First-principles data

r²SCAN+U run on nickel orthotellurate in No. 146 finished: average volume per atom = 10.4 Å3/atom; vs experiment: volume = 10.34 Å³/atom (diffraction)
DFT (r2SCAN) run on Ca3MnN3H in P63/m finished: average volume per atom = 13.9 Å3/atom
r²SCAN+D4 run on sulfur dibromide in No. 122 finished: average volume per atom = 31.1 Å3/atom
r²SCAN+U+rVV10 run on PbMoCl6 in C2 finished: average volume per atom = 27.7 Å3/atom
r²SCAN+rVV10 run on Gd3NaAs2S2 in No. 166 finished: average volume per atom = 24.4 Å3/atom
DFT (r2SCAN) run on Cd3Tb in No. 194 finished: average volume per atom = 23.2 Å3/atom; vs experiment: volume = 23.12 Å³/atom (diffraction)
DFT-PBEsol run on Hf2PbCs2O6 in No. 139 finished: average volume per atom = 18.1 Å3/atom
optB86b-vdW run on ThNTe2 in No. 63 finished: average volume per atom = 26.1 Å3/atom
DFT (r2SCAN) run on aluminum orthoborate in No. 15 finished: average volume per atom = 8.0 Å3/atom; vs experiment: AlBO3 (R-3c): volume = 7.91 Å³/atom (diffraction)
DFT (r2SCAN) run on CuPtPd2 in No. 129 finished: average volume per atom = 14.3 Å3/atom
DFT (r2SCAN) run on germanium dioxide in No. 199 finished: average volume per atom = 20.1 Å3/atom; vs experiment: GeO2 (P42/mnm): volume = 9.22 Å³/atom (diffraction)
DFT (r2SCAN) run on CoCaO3 in No. 43 finished: average volume per atom = 11.7 Å3/atom
r²SCAN+U run on VCsF3 in No. 221 finished: average volume per atom = 15.7 Å3/atom
r²SCAN+rVV10 run on Cs3Au3P2 in Cmcm finished: average volume per atom = 32.1 Å3/atom
DFT (r2SCAN) run on BeGeN2 in No. 29 finished: average volume per atom = 9.2 Å3/atom
DFT (r2SCAN) run on Pd4Y5 in No. 63 finished: average volume per atom = 24.4 Å3/atom